CoNi<sub>3</sub>Si<sub>8</sub> [#166] / PBE / average volume per atom: 13.2 Å^3/atom
GeSi2 [P3m1], -3% uniaxial strain along [0001] / Tersoff (force field) / average volume per atom: 20.5 Å^3/atom
Ag<sub>3</sub>In<sub>3</sub>Sn<sub>2</sub> [#25], at 4 GPa / LAK / average volume per atom: 23.8 Å^3/atom
PtNi3 [C2/m], +2% uniaxial strain along [010] / SevenNet-0 (machine-learned potential) / average volume per atom: 12.3 Å^3/atom
rock-salt SrS, +1.2% biaxial strain in the (110) plane / PBE+D3 / average volume per atom: 28.1 Å^3/atom [measured: unstrained SrS (Fm-3m): volume 27.27 Å³/atom (diffraction)]
ferruccite (NaBF<sub>4</sub>) [#63] / PET-OMat-S (machine-learned potential) / average volume per atom: 12.6 Å^3/atom [measured: volume 12.11 Å³/atom (diffraction)]
Ag<sub>2</sub>InGaSe<sub>4</sub> [#40] / PW91 / average volume per atom: 28.2 Å^3/atom
Mg2SnSiN4 [C2], at 12 GPa / MACE-MPA-0+D3(BJ) (machine-learned potential) / average volume per atom: 11.4 Å^3/atom
SnSiC<sub>2</sub> [#156], P3m1 order with 25% unlike pairs / SevenNet-l3i5 (machine-learned potential) / average volume per atom: 13.2 Å^3/atom
Ca<sub>2</sub>AuAlO<sub>4</sub> [#123] / RPBE / average volume per atom: 13.9 Å^3/atom
As<sub>2</sub>Te<sub>3</sub> [#12] / PBE+D4 / average volume per atom: 28.1 Å^3/atom [measured: volume 28.35 Å³/atom (300 K, diffraction)]
Hf<sub>2</sub>Zr<sub>2</sub>C<sub>3</sub>N [#166] / optB88-vdW / average volume per atom: 12.7 Å^3/atom
Ta<sub>2</sub>WMo<sub>2</sub> [#69], +0.8% uniaxial strain along [001] / EAM (force field) / average volume per atom: 16.5 Å^3/atom
alpha-Ti, at 16 GPa / GFN1-xTB (tight binding) / average volume per atom: 16.7 Å^3/atom [measured: Ti (P63/mmc) at ambient pressure: volume 17.66 Å³/atom (diffraction)]
TaW<sub>2</sub>Mo [#10], +2% uniaxial strain along [010] / PBE / average volume per atom: 16.5 Å^3/atom
GaBP<sub>2</sub> [#24] / PBE / average volume per atom: 15.7 Å^3/atom
zinc-blende GaN [F-43m], +0.75% uniaxial strain along [001] / Tersoff (force field) / average volume per atom: 11.4 Å^3/atom [measured: unstrained GaN (P63mc): volume 11.52 Å³/atom (diffraction)]
δ3-MoN, +1.2% biaxial strain in the (0001) plane / PET-MAD-S 1.6 (machine-learned potential) / average volume per atom: 10.2 Å^3/atom [measured: unstrained MoN (P63mc): volume 10.01 Å³/atom (diffraction)]
Al<sub>2</sub>O<sub>3</sub> [#160] / CHGNet 0.3.0 (machine-learned potential) / average volume per atom: 9.3 Å^3/atom [measured: Al2O3 (R-3c): volume 8.47 Å³/atom (300 K, diffraction)]
PbSnCSe [R3m] / rev-vdW-DF2 / average volume per atom: 25.9 Å^3/atom
HfZrO<sub>4</sub> [#50] / PBEsol / average volume per atom: 10.9 Å^3/atom
KPbVO<sub>4</sub> [#62] / PBE+U / average volume per atom: 17.3 Å^3/atom
SrNbO<sub>2</sub>Te [#123] / MACE-MPA-0 (machine-learned potential) / average volume per atom: 20.1 Å^3/atom
Sr<sub>2</sub>TiSnO<sub>6</sub> [#123], at 4 GPa / CHGNet 0.3.0+D3(BJ) (machine-learned potential) / average volume per atom: 12.5 Å^3/atom
ScAlN<sub>2</sub> [#141], at 9 GPa / PBE / average volume per atom: 9.8 Å^3/atom
NbSiC2 [P3m1] / PBE / average volume per atom: 12.4 Å^3/atom
monoclinic AgHgAsO3 [Cc] / r²SCAN / average volume per atom: 15.1 Å^3/atom
Nb2AsP [Pc], -2.25% biaxial strain in the (001) plane / PBE / average volume per atom: 16.5 Å^3/atom
V<sub>2</sub>Ni [#225], at 6 GPa / MEAM (force field) / average volume per atom: 15.1 Å^3/atom
Sn<sub>2</sub>Si<sub>5</sub>Ge [#156] / PBE / average volume per atom: 24.5 Å^3/atom
GeBi3InTe7 [P3m1] / rVV10 / average volume per atom: 34.1 Å^3/atom
WMoSe6 [Pmma], at 0.5 GPa / GFN1-xTB (tight binding) (remark: doubtful: it relaxed to a cell whose proportions differ from the given one's by over 8%) / average volume per atom: 31.0 Å^3/atom